Calculated properties

We ran PBEsol on rhombohedral ScTl2InCl6 (space group No. 146) (+1.5% strain applied along the [1-100] axis) and found that its c is 18.36 angstrom, its calculated density is 4.260 g/cm^3, its mean distance to the closest neighbouring atom is 2.666 angstrom, its shortest bond length from Tl to its first coordination sphere is 3.135 angstrom, its largest Tl–ligand distance in the first coordination shell is 3.274 angstrom and its mean transverse strain ε_trans is -0.821 %.

We ran r2SCAN on IrNi2Ag (space group R-3m) (remark: doubtful) and found that its c is 25.45 angstrom.

We ran r2SCAN on hexagonal molybdenum mononitride (space group No. 194) (+1.2% biaxial strain parallel to (10-10)) and found that its c is 11.53 angstrom, its calculated density is 8.995 g/cm^3, its mean distance to the closest neighbouring atom is 2.159 angstrom, its shortest bond length from Mo to its first coordination sphere is 2.137 angstrom, its largest Mo–ligand distance in the first coordination shell is 2.232 angstrom and its ε_zz (z normal to the (10-10) plane) is -0.763 %. When unstrained MoN (hexagonal) is measured, the density is 9.18 g/cm³ (theoretical density).

We ran r2SCAN+rVV10 on orthorhombic iron(IV) fluoride (space group No. 65) (+1.5% strain applied along the [100] axis) (remark: not the ground state) and found that its c is 3.002 angstrom, its calculated density is 3.634 g/cm^3, its mean distance to the closest neighbouring atom is 1.795 angstrom, its shortest bond length from F to its first coordination sphere is 1.703 angstrom and its largest F–ligand distance in the first coordination shell is 1.934 angstrom.

When HgIn4Sb4S (space group R3m) (+2% uniaxial strain along [1-100]) is calculated with PBEsol, the c is 54.72 angstrom, the calculated density is 5.901 g/cm^3, the mean distance to the closest neighbouring atom is 2.728 angstrom, the shortest bond length from In to its first coordination sphere is 2.488 angstrom, the largest In–ligand distance in the first coordination shell is 2.825 angstrom and the mean transverse strain ε_trans is -0.592 %.

We ran r2SCAN on chalcopyrite CuInS2 (space group I-42d) (-2% biaxial strain in the (100) plane) and found that its c is 10.91 angstrom, its calculated density is 4.813 g/cm^3, its mean distance to the closest neighbouring atom is 2.344 angstrom, its shortest bond length from S to its first coordination sphere is 2.297 angstrom, its largest S–ligand distance in the first coordination shell is 2.484 angstrom and its ε_zz (z normal to the (100) plane) is 2.658 %. In the lab, unstrained CuInS2 (I-42d) shows a = 5.523, c = 11.125 Å (single crystal, powder X-ray diffraction). In the lab, unstrained CuInS2 (chalcopyrite, I-42d) shows a density of 4.75 g/cm³.

We ran rVV10 on monoclinic antimony(III) oxide fluoride (space group No. 4) and found that its c is 6.195 angstrom, its calculated density is 5.350 g/cm^3, its mean distance to the closest neighbouring atom is 2.062 angstrom and its mean bond length at the Sb site for 3-fold coordination is 2.078 angstrom.

We ran r2SCAN on tetragonal Ni2Ga (space group No. 140) (at a pressure of 8 GPa) (remark: doubtful) and found that its c is 4.855 angstrom.

When tetragonal MgZnSn2As4 (space group No. 82) (+2% biaxial strain parallel to (100)) is calculated with r2SCAN, the c is 12.14 angstrom, the calculated density is 4.834 g/cm^3, the mean distance to the closest neighbouring atom is 2.546 angstrom, the shortest bond length from Zn to its first coordination sphere is 2.496 angstrom, the largest Zn–ligand distance in the first coordination shell is 2.498 angstrom and the ε_zz (z normal to the (100) plane) is -2.226 %.

We ran r2SCAN on Ni2Ge (space group P63/mmc) (+0.5% biaxial strain in the (11-20) plane) and found that its c is 5.056 angstrom, its calculated density is 9.102 g/cm^3, its mean distance to the closest neighbouring atom is 2.373 angstrom, its shortest bond length from Ge to its first coordination sphere is 2.295 angstrom, its largest Ge–ligand distance in the first coordination shell is 2.645 angstrom and its ε_zz (z normal to the (11-20) plane) is -0.536 %. Measurements on unstrained Ni2Ge (NiAs type, P63/mmc) find a = 3.95, c = 5.04 Å.

We ran PBEsol on In3Al2N4As (space group R3m) (-1% biaxial strain in the (10-10) plane) and found that its c is 43.34 angstrom, its calculated density is 5.715 g/cm^3, its mean distance to the closest neighbouring atom is 2.038 angstrom, its shortest bond length from In to its first coordination sphere is 2.126 angstrom, its largest In–ligand distance in the first coordination shell is 2.177 angstrom and its ε_zz (z normal to the (10-10) plane) is 0.888 %.

We ran r2SCAN on tetragonal Pb2CuO4 (space group No. 139) (remark: doubtful: two programs disagree under PBEsol) and found that its c is 12.24 angstrom.

We ran r2SCAN on tetragonal Pb3Sn2SeTe4 (space group No. 107) (+1.2% strain applied along the [100] axis) and found that its c is 32.27 angstrom, its calculated density is 7.220 g/cm^3, its mean distance to the closest neighbouring atom is 3.047 angstrom, its shortest bond length from Sn to its first coordination sphere is 2.830 angstrom, its largest Sn–ligand distance in the first coordination shell is 3.427 angstrom and its mean transverse strain ε_trans is -0.349 %.

We ran r2SCAN on kotulskite (palladium monotelluride) (space group No. 194) (-1.2% strain applied along the [1-100] axis) and found that its c is 5.750 angstrom, its calculated density is 8.955 g/cm^3, its mean distance to the closest neighbouring atom is 2.790 angstrom, its shortest bond length from Pd to its first coordination sphere is 2.790 angstrom, its largest Pd–ligand distance in the first coordination shell is 2.875 angstrom and its mean transverse strain ε_trans is 0.512 %. When unstrained PdTe (NiAs type, P63/mmc) is measured, a = 4.13, c = 5.66 Å (composition may deviate from nominal). When unstrained PdTe (kotulskite, nickeline type, P63/mmc) is measured, the density is 9.18 g/cm³.

We ran r2SCAN on rhombohedral PtNi (space group No. 166) (-1% biaxial strain parallel to (11-20)) and found that its c is 12.59 angstrom, its calculated density is 15.94 g/cm^3, its mean distance to the closest neighbouring atom is 2.604 angstrom, its shortest bond length from Ni to its first coordination sphere is 2.604 angstrom, its largest Ni–ligand distance in the first coordination shell is 2.722 angstrom and its ε_zz (z normal to the (11-20) plane) is 0.829 %.

When tetragonal B2PAs (space group No. 115) (-2.4% strain applied along the [100] axis) is calculated with r2SCAN, the c is 4.686 angstrom, the calculated density is 4.270 g/cm^3, the mean distance to the closest neighbouring atom is 1.982 angstrom, the shortest bond length from B to its first coordination sphere is 1.958 angstrom, the largest B–ligand distance in the first coordination shell is 2.050 angstrom and the mean transverse strain ε_trans is 0.275 %.